{"compound": "Ga1 In1 N2", "space_group": "P3m1, No. 156", "system": "under biaxial strain of -1.5% in the (11-20) plane", "method": "PBE0@PBE", "theoretical smallest valence-to-conduction band gap at the same k-point [eV]": 1.782, "experimental value": "In0.5Ga0.5N (alloy, wurtzite, P63mc): band gap = 1.75 eV (film, 295 K, optical absorption)"}